Calculated properties

According to DFT-PBEsol, CsErS₂ (space group R3̄m) (+2.4% biaxial strain in the (0001) plane, other dimensions held) has a magnetization M of 0.75 μB/atom.

At the DFT-r2SCAN level, CuGeF6 (space group P-1) (-1% biaxial strain in the (001) plane) shows a magnetization M of 0.12 μB/atom.

At the vdW-DF-C09 level, TiMoS₂Te₂ (space group P6̄m2) shows a magnetization M of 0.00 μB/atom.

At the WC level, BaCe₂Se₃ (space group P3̄m1) shows a magnetization M of 0.33 μB/atom.

At the DFT-HSE06 level, Y2TiIn2 (space group Immm) shows a magnetization M of 0.45 μB/atom.

According to TPSS, CoNiAl₂ (space group Cm) (on the lattice of PtNiAl2) has a magnetization M of 0.16 μB/atom.

According to r²SCAN+rVV10, L21 MnNi₂Al has a magnetization M of 1.21 μB/atom.

According to DFT-r2SCAN, MnGaAl₂ (space group I4/mmm) has a magnetization M of 0.60 μB/atom.

According to LAK, RuPt₃Ni₂ (space group P3m1) has a magnetization M of 0.77 μB/atom.

Measurements on TiCo2Ge (Fm-3m) find a net moment of 0.497 μB/atom (roughly, at 2 K, by SQUID magnetometry, on a polycrystal). According to vdW-DF-cx, Heusler TiCo₂Ge has a magnetization M of 0.42 μB/atom.

According to DFT (LDA), FeIr₇ (space group Fm3̄m) (remark: not the ground state) has a magnetization M of 0.03 μB/atom.

At the rSCAN level, FeGaPb (space group F4̄3m) (remark: not the ground state) shows a magnetization M of 0.80 μB/atom.